DFT results

At the r2SCAN+D3 level, MnP-type IrSi (Pnma) shows a volume per atom of 13.9 A^3/atom. Experiment gives IrSi (Pnma) a volume of 13.99 Å³/atom (diffraction).
According to optB86b-vdW, covellite CuS has a volume per atom of 16.9 A^3/atom. Experiment gives it a volume of 16.96 Å³/atom (295 K, diffraction).
According to r2SCAN+D4, NiSO4 (Cmcm) has a volume per atom of 10.5 A^3/atom. Experimentally, it has a volume of 10.68 Å³/atom (diffraction).
According to B3LYP, cubic Laves phase LaAl2 (Fd-3m) has a volume per atom of 23.3 A^3/atom.
According to revTPSS, tetragonal scheelite BiO$_4$V has a volume per atom of 12.8 A^3/atom. Measurements on BiO4V (Pbcn) find a volume of 13.46 Å³/atom (diffraction).
At the GGA-PBEsol level, β-NaFeO2-type GaLiS$_2$ shows a volume per atom of 19.8 A^3/atom. Experiment gives it a volume of 19.90 Å³/atom (diffraction).
According to r2SCAN0, CSnTi$_2$ MAX phase (P6$_3$/mmc) has a volume per atom of 14.6 A^3/atom.
At the r2SCAN+D4 level, CdCr$_2$S$_4$ thiospinel shows a volume per atom of 19.2 A^3/atom. When it is measured, the volume is 19.05 Å³/atom (diffraction).
According to HSE06 hybrid DFT, ClNa$_3$O$_4$W (P4/nmm) has a volume per atom of 16.8 A^3/atom. Experimentally, it has a volume of 16.83 Å³/atom (293 K, diffraction).
According to HSE06 hybrid DFT, B$_{10}$Ba$_2$O$_{17}$ (P$\bar{1}$) (remark: it relaxed far from the starting structure) has a volume per atom of 11.0 A^3/atom. In experiments on B10Ba2O17 (P-1), the volume is 10.64 Å³/atom (296 K, diffraction).
At the LAK level, β-AlLi shows a volume per atom of 15.8 A^3/atom.
According to r2SCAN0, Mo$_3$O$_8$Zn$_2$ (P6$_3$mc) has a volume per atom of 10.8 A^3/atom. As measured, it has a volume of 11.03 Å³/atom (293 K, diffraction).
At the HSEsol level, Cl$_4$Ta (C2/m) shows a volume per atom of 26.9 A^3/atom. In the lab, it shows a volume of 24.57 Å³/atom (diffraction).
According to r2SCAN0, Hg$_3$Se$_4$Tl$_2$ (C2/c) has a volume per atom of 29.4 A^3/atom. In experiments on it, the volume is 27.26 Å³/atom (293 K, diffraction).
According to r2SCAN+D4, foordite Nb$_2$O$_6$Sn has a volume per atom of 12.9 A^3/atom. Experiment gives it a volume of 12.87 Å³/atom (diffraction).
At the GGA-PBE level, KOH (P21/c) shows a volume per atom of 14.5 A^3/atom. When it is measured, the volume is 14.04 Å³/atom (diffraction).